DFT results

crystal, symmetry, system, functional, remark, result, experiment
Ti5Fe4Rh, P4/mmm, -, SevenNet-0 (machine-learned potential), -, lowest zone-center optical phonon frequency (negative if imaginary) 34.55 cm-1, -
HfCuSiP, P4/nmm, -, GAM, -, "c33 238.3 GPa; c44 153.8 GPa; ν_VRH 0.185; longitudinal wave speed cL in a polycrystal 6.095 km s⁻¹; speed of sound (shear waves, polycrystal) 3.789 km s⁻¹; Debye temperature ΘD from the average sound velocity 518.2 K", -
ordered TlCuS0.5Te0.5, "Amm2, #38", -, r2SCAN, -, CBM effective mass 0.16 m_e, -
Mg4La4CdAg3In4, P-43m, -, HSE06, -, mean atomic volume 25.4 Å³ per atom, -
ordered In0.25Al0.5Ga0.25Sb0.75As0.25, "Pm, #6", "(001) in-plane biaxial strain of +2%, no out-of-plane cell relaxation", SevenNet-l3i5 (machine-learned potential), -, strain-induced change in total energy 7.113 meV atom⁻¹; mean in-plane normal stress in the tension-positive convention 1.810 GPa, -
Hf3Mn2Pd, P4/mmm, -1% biaxial strain in the (110) plane, PBEsol, -, mean atomic volume 15.9 Å³ per atom, -
Pt3Ag5, Cmmm, -, EAM (force field), -, mean atomic volume 15.6 Å³ per atom, -
In2Ge2O7, C2/m, at 9 GPa, mTASK, -, directional harmonic mean hole mass ⟨1/mh*⟩⁻¹ 1.776 m_e, -
SSbSc2, "R-3m, #166", in the Sc2BiS lattice, HSE06, -, calculated Eg 0.00 eV, -
FeCu7, I4/mmm, -, HSE06, -, calculated Eg 0.00 eV, -
Hf3PtS7Se, "P3m1, #156", -, HSE06+D3(BJ), -, calculated Eg 1.01 eV, -
ordered MnGaAl0.5In0.5, "Amm2, #38", -, HSE06, -, calculated Eg 0.00 eV, -
GeMgO4Zn, "Cm, #8", -, HSE06, -, calculated Eg 3.82 eV, -
Bi2C15O15W3, "P-1, #2", under 2 GPa pressure, r²SCAN+rVV10+SOC, doubtful: the cell isn't fully relaxed, mean atomic volume 14.9 Å³ per atom, Bi2C15O15W3 (P-1) at ambient pressure: volume 17.61 Å³/atom (diffraction)
Ga6MgSc, "P4/mmm, #123", -, PET-OMat-S (machine-learned potential), -, "c44 18.82 GPa; ν_VRH 0.360; longitudinal wave speed cL in a polycrystal 3.806 km s⁻¹; speed of sound (shear waves, polycrystal) 1.780 km s⁻¹; Debye temperature ΘD from the average sound velocity 226.8 K", -
Co6NbNi3Ti2, "R3m, #160", -, r2SCAN, -, "c33 440.4 GPa; c44 105.8 GPa; ν_VRH 0.285; longitudinal wave speed cL in a polycrystal 6.703 km s⁻¹; speed of sound (shear waves, polycrystal) 3.674 km s⁻¹; Debye temperature ΘD from the average sound velocity 541.5 K", -